monoclinic NbVO5 [Cm, no. 8] (at 12 GPa) was studied in GGA-PBEsol, where its computed bandgap energy equals 1.48 eV.
LiTaO3 [R-3c] was studied in SevenNet-0+D3(BJ) (machine-learned potential), where its volume per atom equals 10.7 Å³ per atom. In experiments on LiTaO3 (R3c), the volume is 10.56 Å³/atom (diffraction).
A freestanding sheet of TiZr2S6 (-2.4% uniaxial strain in its plane, at right angles to a shortest lattice vector) was studied in HSE03, where its CBM depth below vacuum equals 5.40 eV.
SrAl2TiO6 [Imm2] was studied in GGA-PBE (remark: doubtful), where its average electron effective mass equals 2.84 mₑ.
Within PBEsol0, monoclinic ordered Ga0.125Al0.875N [Pm, no. 6] is found to have a computed bandgap energy of 5.70 eV.
monoclinic ordered PbS0.25Se0.75 [Pm, no. 6] (at 6 GPa) was studied in GGA-PBE, where its computed bandgap energy equals 0.39 eV.
tetragonal LiNbO3 [P4/mbm, no. 127] was studied in LDA, where its polycrystalline transverse sound velocity equals 4.838 km/s and its elastic Debye temperature θ_D equals 718.0 K. Experimentally, LiNbO3 (R3c) has a transverse speed of sound of 3.57 km/s and a Debye temperature of 503 K.
InGaSb2 [P3m1] was studied in PET-OMAD-S (machine-learned potential), where its stiffness matrix element C44 equals 18.89 GPa.